## TlLuTe2 in P63/mmc
BEEF-vdW results
lowest q = 0 optical phonon frequency ν_opt (minus sign if imaginary): 31.67 cm^-1

## TaVZr2Se8 in P-1
SCAN+rVV10 results
remark: doubtful: it includes the strain energy of another functional's geometry
E_form: -1.1 eV per atom

## Co1 Ir1 Si2 Sr2 in P-4m2
PBEsol results
E_form: -0.6 eV per atom

## Pt2 S2 Se4 Ti1 in P3m1, pressurized to 1 GPa
rev-vdW-DF2 results
DOS near EF (about ±0.2 eV): 0.261 states/eV per atom

## Al3 Pt1 W2 in R-3m
MACE-MPA-0 (machine-learned potential) results
shear modulus (VRH average): 62.67 GPa
VRH-averaged elastic modulus E: 174.7 GPa
elastic modulus C11: 346.4 GPa
elastic modulus C12: 259.2 GPa
elastic modulus C13: 216.4 GPa
elastic modulus C33: 400.3 GPa

## Ag2 Cr1 Pt9 in P4/mmm, (100)-layered antiferromagnetic order
PBEsol results
net spin moment: 0.0 μB/atom

## Al2 Cd5 in C2/c
SCAN results
theoretical VBM–CBM gap: 0.0 eV

## Cu7Pb in I4/mmm
HISS results
remark: doubtful: it relaxed to a cell whose proportions differ from the given one's by over 8%
theoretical VBM–CBM gap: 0.0 eV

## Bi1 In2 O5 in C2/c
MACE-MPA-0 (machine-learned potential) results
E_form: -1.5 eV per atom

## Ge1 Se1 Sn1 Te1 in R-3m, R-3m ordering, 12% unlike pairs
r²SCAN results
DOS near EF (about ±0.4 eV): 0.096 states/eV per atom
relative energy vs. the R-3m ordering with 25% heteroatomic pairs: 1.017 meV/atom

## Fe1 H1 Zr1 in Pmma
PBEsol results
theoretical VBM–CBM gap: 0.0 eV

## C1 S2 in Pnma, pressurized to 1.5 GPa
HSE06+D3 results
remark: without LO-TO splitting
highest phonon wavenumber at q = 0 (without LO–TO splitting): 1578 cm^-1
observed: C1 S2 (Cmce) at ambient pressure: highest zone-centre phonon = 1530 cm⁻¹ (ATR infrared)

## Ce2 Mn4 Sn4 Y1 in Immm
r²SCAN results
remark: doubtful
DOS near EF (about ±0.4 eV): 0.959 states/eV per atom
spin polarisation in the vicinity of the Fermi level: -59.90 %
maximum atom-resolved spin moment: 3.662 μ_B

## Mn4 Nb1 Sc3 in Pmmm
r²SCAN results
net spin moment: 1.1 μB/atom

## SbSO in I4/mmm, on the lattice of SbSeO
HSE06 results
theoretical VBM–CBM gap: 0.9 eV

## NbCu3Al in Cmcm, +1.5% uniaxial strain along [001], other dimensions held
HSE06 results
theoretical VBM–CBM gap: 0.0 eV